Computed values

| Compound | Symmetry | System | Theory | Volume per atom [Å³ per atom] | lab value |
|---|---|---|---|---|---|
| 3C-aluminum nitride | - | - | r2SCAN meta-GGA | 10.4 | AlN (P63mc): volume 10.43 Å³/atom (diffraction) |
| B3In5N8 | No. 35 | - | DFT (PBEsol) | 11.2 | - |
| wurtzite magnesium telluride | - | - | PET-OMat-S (machine-learned potential) | 34.5 | volume 33.00 Å³/atom (diffraction) |
| CdMnSeTe | No. 156 | - | PET-OMat-S (machine-learned potential) | 24.4 | - |
| C3Hf2Ta | No. 12 | ordered C2/m structure with 50% unlike-atom pairs | DFT (PBEsol) | 11.8 | - |
| GeO4Si | No. 4 | uniaxially strained by +3% along [100] | SevenNet-l3i5 (machine-learned potential) | 16.0 | - |
| GePd2Pt2Si3 | No. 6 | uniaxially strained by -1.5% along [010] | SevenNet-l3i5 (machine-learned potential) | 15.6 | - |
| ZrI4 | P2/c | - | PBE+D3(BJ) | 39.8 | - |
| N2TiZr | No. 187 | starting from the P3m1 structure | r2SCAN meta-GGA | 10.8 | - |
| NbS4W | No. 187 | - | PBE+D3(BJ) | 18.0 | - |
| CaGaHSn | No. 156 | - | MACE-MPA-0 (machine-learned potential) | 20.3 | volume 20.68 Å³/atom (diffraction) |
| Mo3N6NbTi2 | No. 156 | at a pressure of 2.5 GPa | DFT (PBE) | 10.0 | - |